{"formula": "CdAlBiTe", "sg": "Pmn21", "xc": "r2SCAN+rVV10", "average volume per atom [Å³/atom]": 33.0}
{"formula": "H2O6P2Zr", "sg": "P-3m1, No. 164", "xc": "r2SCAN+D4", "net magnetic moment μ [Bohr magnetons per atom]": 0.00}
{"formula": "ordered BeSn0.5Ge0.5P2", "sg": "I-4, No. 82", "xc": "QSGW with the vertex", "fundamental gap from vertex-corrected quasiparticle self-consistent GW [eV]": 1.87, "smallest direct gap in vertex-corrected quasiparticle self-consistent GW [eV]": 2.06}
{"formula": "Ni3Ta4", "sg": "P6/mmm, No. 191", "xc": "r2SCAN meta-GGA", "calculated density [g/cm^3]": 14.66, "signed distance to the hull of all other phases (positive above) [meV per atom]": 62, "cohesive energy [eV atom⁻¹]": 6.75, "electronic density of states at the Fermi level N(E_F) [per eV per atom]": 0.90}
{"formula": "HgO2Rb2", "sg": "I4/mmm, No. 139", "xc": "HSE06 hybrid DFT", "computed smallest direct band-gap energy E_g,dir [eV]": 3.70}
{"formula": "Ga2La", "sg": "P6/mmm, No. 191", "xc": "DFT (PBEsol)", "elastic shear modulus [GPa]": 57, "elastic modulus [GPa]": 136}
{"formula": "Ca2O4Si", "sg": "Imma, No. 74", "xc": "r2SCAN+rVV10", "bulk elastic modulus [GPa]": 138, "lab value": "Ca2O4Si (P21/c): bulk modulus = 103 GPa (powder)"}
{"formula": "trirutile F6GeLi2", "xc": "HSE06 hybrid DFT", "computed band gap [eV]": 8.80}